* Rb2Se3 in Cmc21: r2SCAN+rVV10 cell volume per atom 33.0 Å^3/atom [experiment: volume = 34.02 Å³/atom (diffraction)]
* CsKBe2O3 in Fmm2: r2SCAN net magnetization 0.00 μB/atom
* MnLaSrO4 in I4mm: r2SCAN+U density 6.07 g/cm3, ΔE vs. competing phases -4 meV/atom, density of states at the Fermi level 0.15 per eV per atom
* BiBaTeS2 in Pm: r2SCAN+rVV10 net magnetization 0.00 μB/atom
* CsCu2Cl3 in Cmcm: r2SCAN+rVV10 cell volume per atom 24.5 Å^3/atom [experiment: volume = 26.32 Å³/atom (diffraction)]
* VGdB4 in P6/mmm: r2SCAN elastic shear modulus 211 GPa, Young's modulus (Y) 477 GPa
* PtI2 (platinum diiodide) in I41/a: r2SCAN+rVV10 calculated band-gap energy 1.28 eV
* Ra2TaMoO6 in Fm-3m: r2SCAN cell volume per atom 14.3 Å^3/atom
* ZnRb2OS in Cmc21: PBE net magnetization 0.00 μB/atom
* Pd3NaGeP in Imm2: r2SCAN cell volume per atom 16.9 Å^3/atom
* Sn6Au3Nd2 in I4mm: r2SCAN (remark: 4f moments left out) net magnetization 0.00 μB/atom
* orthorhombic germanium monoselenide: r2SCAN+rVV10 density 5.32 g/cm3, ΔE vs. competing phases 29 meV/atom, cohesive energy (E_coh) 3.59 eV per atom [experiment: density = 5.6 g/cm³ (orthorhombic, 298 K), cohesive energy = 642 kJ/mol (heats of formation)]
* AlNiLi2O4 in P-1: r2SCAN+U cell volume per atom 8.2 Å^3/atom
* ScBC in P63/mmc: r2SCAN, fully quasi-harmonic r2SCAN full-QHA average linear CTE at 300 K 6.0 ppm/K
* IrB (iridium monoboride) in I41md: PBE formation energy from the elements -0.20 eV per atom
* EuAu5 in P6/mmm: r2SCAN bulk modulus B0 109 GPa
* MgCN2 (magnesium cyanamide) in R-3m, spin polarization neglected: r2SCAN+rVV10 calculated Eg^dir 5.14 eV
* Au3CsS2 in P-3m1: HSE06, on r2SCAN+rVV10's cells derivative of the HSE06 energy gap with respect to ln V 3.09 eV, dE_g/dP (HSE06) -175.8 meV per GPa
* Ba2AsF in I-42d: r2SCAN+rVV10 cell volume per atom 30.5 Å^3/atom
* Li2SiF6 (lithium fluorosilicate) in R3: HSE06 calculated band-gap energy 10.84 eV
* CuRbCl2 in C2/m: r2SCAN+rVV10 cell volume per atom 27.1 Å^3/atom
* Be3Cu4Ni5 in P4/mmm: r2SCAN calculated band-gap energy 0.00 eV
* Rh2MgSe4 in Fd-3m: r2SCAN calculated band-gap energy 0.90 eV
* ZnNi2Fe2B4 in Immm: r2SCAN ΔE vs. competing phases 36 meV/atom, density of states at the Fermi level 0.27 per eV per atom